First-principles data

Hg2O3Te in Pma2, orthorhombic, under 2 GPa
functional: r2SCAN+D3(BJ)
calculated VBM–CBM gap: 1.96 eV

CrGe2Te6W, nanosheet
functional: PBEsol
calculated VBM–CBM gap: 0.00 eV

Al2InN5Sc2 in R3m, rhombohedral, ordered R3m structure with 12% unlike-atom pairs
functional: PBE
calculated VBM–CBM gap: 1.27 eV

As2In4PSb in Pmm2, orthorhombic, biaxially strained by +2.4% in the (001) plane
functional: PBE+D3(BJ)
calculated VBM–CBM gap: 0.00 eV

C5GeSi2 in Cm, monoclinic, +1% [100] uniaxial strain
functional: HSE06@PBE
calculated VBM–CBM gap: 2.04 eV

AlO4Ta in P2/c, monoclinic
functional: HSE06@PBE
calculated VBM–CBM gap: 5.44 eV

MoSSe, nanosheet
functional: HSE06@PBE
calculated VBM–CBM gap: 2.25 eV

AlN in P-6m2
functional: r2SCANh
calculated VBM–CBM gap: 1.39 eV
observed: AlN (wurtzite, P63mc): band gap = 6.23 eV

CoTiNi2Ge4 in Pm, +3% biaxial strain in the (100) plane
functional: r2SCAN
calculated VBM–CBM gap: 0.00 eV

HfNa2O4Sn in Cm, monoclinic, using the Cu2SnHfO4 cell parameters
functional: rev-vdW-DF2
calculated VBM–CBM gap: 1.11 eV

AsInPSb in Pmm2, orthorhombic
functional: AM05
calculated VBM–CBM gap: 0.00 eV

wurtzite TeZn in P63mc, hexagonal
functional: HSE06@PBE
calculated VBM–CBM gap: 2.25 eV
observed: TeZn (P63mc): band gap = 2.3 eV (nanostructure, micro-photoluminescence of single nanowires at room temperature)